Simulation summary

- InAl3N4 (R3m): r2SCAN atomic volume 11.6 Å3/atom
- NaS (P-1, No. 2): r2SCAN atomic volume 24.3 Å3/atom; vs measured: NaS (R-3m): volume 26.23 Å³/atom (diffraction)
- AcRhH6 (R-3m, No. 166), -3% equibiaxial strain in (0001): r2SCAN atomic volume 9.7 Å3/atom
- ScZrRuFe (F-43m, No. 216): HSE06 atomic volume 16.0 Å3/atom
- Pb3Sn2S3Se2 (R3m), at 0.5 GPa: PBEsol atomic volume 25.7 Å3/atom
- MgTiIrGa (F-43m), +1% uniaxial strain along [111]: HSE06 atomic volume 14.9 Å3/atom
- CaCrO4 (I41/amd, No. 141): PET-OMAD-S (machine-learned potential) atomic volume 13.5 Å3/atom; vs measured: volume 13.89 Å³/atom (diffraction)
- RbYSnBr6 (P312, No. 149): r2SCAN atomic volume 40.2 Å3/atom
- TaMn2 (I4/mmm, No. 139): MS-B86bl atomic volume 13.1 Å3/atom; vs measured: TaMn2 (P63/mmc): volume 13.26 Å³/atom (diffraction)
- Sc4Ir2Au (R-3m, No. 166): BEEF-vdW atomic volume 19.7 Å3/atom
- Mg3Al3Sb3SO2 (Cm, No. 8): SevenNet-l3i5 (machine-learned potential) atomic volume 22.2 Å3/atom
- YInSb2S8 (C2/m, No. 12): r2SCAN+D3(BJ) atomic volume 23.7 Å3/atom
- LiO (P42/mnm, No. 136), under an applied pressure of 3 GPa: MACE-MPA-0 (machine-learned potential) atomic volume 9.7 Å3/atom; vs measured: LiO (P63/mmc) at ambient pressure: volume 8.37 Å³/atom (diffraction)
- RuZn2Ga (P63/mmc, No. 194): SOGGA atomic volume 14.8 Å3/atom
- Ag2Pb2Se3 (C2/m, No. 12): r2SCAN atomic volume 27.0 Å3/atom
- SrAgI6 (P-1, No. 2): PBEsol atomic volume 42.6 Å3/atom
- Hf2VS3Se3 (P3m1, No. 156): r2SCAN+rVV10 atomic volume 22.1 Å3/atom
- ZnInAlS4 (I-4): HSE06 atomic volume 23.0 Å3/atom
- Au2CuSn (R3m, No. 160), -0.5% equibiaxial strain in (10-10): r2SCAN atomic volume 18.9 Å3/atom
- Ni3ZnC (Pm-3m, No. 221), +1.6% equibiaxial strain in (001): CHGNet 0.3.0 (machine-learned potential) atomic volume 10.8 Å3/atom
- Sn6STe5 (P-3m1, No. 164), under an applied pressure of 2 GPa: optB88-vdW atomic volume 30.2 Å3/atom
- SnPtTe4 (Imma, No. 74): LDA atomic volume 29.0 Å3/atom
- Al2BAs3 (P3m1), -1% uniaxial strain along [0001]: PBEsol atomic volume 19.7 Å3/atom
- VAs (I41md, No. 109): HSE06 atomic volume 14.5 Å3/atom